Calculated properties

At the GGA-PBEsol level, Zn9Co2Ca in P6/mmm shows a volume of 14.6 Å³/atom. According to GGA-PBEsol, TiAl2SrO6 in P4/mmm (on the lattice of SrAl2HfO6) (remark: doubtful) has a m_h* (harmonic average over directions) of 0.635 m0. Measurements on unstrained Cu3SbS4 (tetragonal famatinite, I-42m) find a band gap of 0.9 eV (ceramic, 300 K, diffuse reflectance). According to GGA-PBEsol, famatinite Cu3SbS4 in I-42m (-3% biaxial strain in the (100) plane) has a computed bandgap of 0.00 eV. According to r²SCAN, ZrSiC2 in P3m1 has a volume of 13.3 Å³/atom.